Computed values

antifluorite magnesium germanide (Fm$\bar{3}$m); PET-OMAD-S (machine-learned potential); polycrystalline longitudinal sound velocity 5.525 km s⁻¹; v$_t$ (polycrystal) 3.357 km s⁻¹; Debye temperature (elastic) 397.6 K [measured: Debye temperature = 488 K (calorimetric, specific heat)]
fcc copper, under 6 GPa pressure; PET-OMAD-S (machine-learned potential); polycrystalline longitudinal sound velocity 5.215 km s⁻¹; v$_t$ (polycrystal) 2.488 km s⁻¹; Debye temperature (elastic) 375.6 K [measured: Cu (A1 (fcc), Fm-3m) at ambient pressure: transverse speed of sound = 2320 m/s, or 2.32 km/s; Cu (Fm-3m) at ambient pressure: longitudinal speed of sound = 4.76 km/s (293 K, ultrasonic), Debye temperature = 345 K (0 K, from elastic constants)]
beryllium carbide (Be$_2$C) (Fm$\bar{3}$m), biaxial ε$_∥$ = -0.8%, (001) plane; PBEsol; polycrystalline longitudinal sound velocity 14.72 km s⁻¹; v$_t$ (polycrystal) 9.882 km s⁻¹; Debye temperature (elastic) 1716 K
rocksalt sodium chloride, under 4 GPa pressure; PET-OMAD-S (machine-learned potential); polycrystalline longitudinal sound velocity 5.336 km s⁻¹; v$_t$ (polycrystal) 2.875 km s⁻¹; Debye temperature (elastic) 354.4 K [measured: NaCl (Fm-3m) at ambient pressure: longitudinal speed of sound = 4780 m/s; NaCl (cubic, Fm-3m) at ambient pressure: Debye temperature = 321 K (single crystal); NaCl (halite, Fm-3m) at ambient pressure: transverse speed of sound = 2.59 km/s (isotropic polycrystal average)]
fluorite-type strontium chloride, under 1.5 GPa pressure; PET-OMAD-S (machine-learned potential); polycrystalline longitudinal sound velocity 4.494 km s⁻¹; v$_t$ (polycrystal) 2.218 km s⁻¹; Debye temperature (elastic) 248.8 K [measured: SrCl2 (Fm-3m) at ambient pressure: transverse speed of sound = 2.25 km/s (195 K, orientational average); SrCl2 (fluorite, Fm-3m) at ambient pressure: longitudinal speed of sound = 4.307 km/s (300 K, Hill average from single-crystal constants, resonance), Debye temperature = 238.4 K (300 K, from elastic constants, Hill average from single-crystal constants)]
rock-salt KCl (Fm-3m); PET-OMAD-S (machine-learned potential); polycrystalline longitudinal sound velocity 3.900 km s⁻¹; v$_t$ (polycrystal) 2.194 km s⁻¹; Debye temperature (elastic) 232.9 K [measured: longitudinal speed of sound = 3.92 km/s (298 K), transverse speed of sound = 2.19 km/s (300 K, isotropic average from single-crystal constants), Debye temperature = 235 K (calorimetric, limit T to 0 K)]
ordered Al$_{0.25}$Ga$_{0.75}$Sb (P$\bar{4}$3m); PET-OMAD-S (machine-learned potential); polycrystalline longitudinal sound velocity 4.014 km s⁻¹; v$_t$ (polycrystal) 2.271 km s⁻¹; Debye temperature (elastic) 245.7 K
cubic BaF2 (Fm-3m); PBEsol; polycrystalline longitudinal sound velocity 4.391 km s⁻¹; v$_t$ (polycrystal) 2.270 km s⁻¹; Debye temperature (elastic) 282.6 K [measured: longitudinal speed of sound = 4.342 km/s (fluorite, 298 K, Hill average, pulse superposition), transverse speed of sound = 2.28 km/s (fluorite, polycrystal), Debye temperature = 294 K (CaF2 type, 298 K, diffraction, X-ray Debye-Waller factors)]
L12 YAl3 (Pm-3m); PET-MAD-S 1.6 (machine-learned potential); polycrystalline longitudinal sound velocity 6.360 km s⁻¹; v$_t$ (polycrystal) 4.018 km s⁻¹; Debye temperature (elastic) 491.6 K
copper disulfide (CuS$_2$) (Pa$\bar{3}$); PET-OMAD-S (machine-learned potential); polycrystalline longitudinal sound velocity 5.376 km s⁻¹; v$_t$ (polycrystal) 2.558 km s⁻¹; Debye temperature (elastic) 343.8 K [measured: Debye temperature = 388 K (calorimetric, low-temperature specific heat)]
rocksalt niobium monocarbide, under 5 GPa pressure; PET-OMAD-S (machine-learned potential); polycrystalline longitudinal sound velocity 7.731 km s⁻¹; v$_t$ (polycrystal) 4.216 km s⁻¹; Debye temperature (elastic) 632.9 K [measured: NbC (Fm-3m) at ambient pressure: Debye temperature = 742 K (from elastic constants, per gram-atom basis, average or preferred value)]
rock-salt RbCl (Fm-3m), at 2 GPa; PET-OMAD-S (machine-learned potential); polycrystalline longitudinal sound velocity 3.496 km s⁻¹; v$_t$ (polycrystal) 1.723 km s⁻¹; Debye temperature (elastic) 181.8 K [measured: RbCl (Fm-3m) at ambient pressure: Debye temperature = 165 K (calorimetric, limit T to 0 K); RbCl (NaCl structure, Fm-3m) at ambient pressure: longitudinal speed of sound = 3.093 km/s (polycrystal, derived from elastic constants and density, VRH average); RbCl (rock salt, Fm-3m) at ambient pressure: transverse speed of sound = 1.653 km/s (300 K, Hill average of single-crystal elastic constants, ultrasonic pulse)]
niobium iron antimonide (NbFeSb) (F$\bar{4}$3m); PET-OMAD-S (machine-learned potential); polycrystalline longitudinal sound velocity 5.317 km s⁻¹; v$_t$ (polycrystal) 2.850 km s⁻¹; Debye temperature (elastic) 368.1 K [measured: Debye temperature = 375 K (polycrystal, calorimetric, C/T vs T² fit below 11 K)]
AlWMoNi (F-43m); EAM (force field); polycrystalline longitudinal sound velocity 4.603 km s⁻¹; v$_t$ (polycrystal) 2.214 km s⁻¹; Debye temperature (elastic) 297.8 K
Ti3Sb (Pm-3n); PET-OMAD-S (machine-learned potential); polycrystalline longitudinal sound velocity 4.963 km s⁻¹; v$_t$ (polycrystal) 2.364 km s⁻¹; Debye temperature (elastic) 307.3 K [measured: Debye temperature = 251 K (polycrystal, calorimetric, T³ term of the low-temperature heat capacity)]
rock-salt YS (Fm-3m); PET-OMAD-S (machine-learned potential); polycrystalline longitudinal sound velocity 5.519 km s⁻¹; v$_t$ (polycrystal) 2.870 km s⁻¹; Debye temperature (elastic) 350.5 K [measured: longitudinal speed of sound = 5794 m/s (NaCl type, polycrystal), transverse speed of sound = 3.18 km/s (from the elastic constants, on a single crystal), Debye temperature = 358 K (single crystal, calorimetric, low-temperature specific heat)]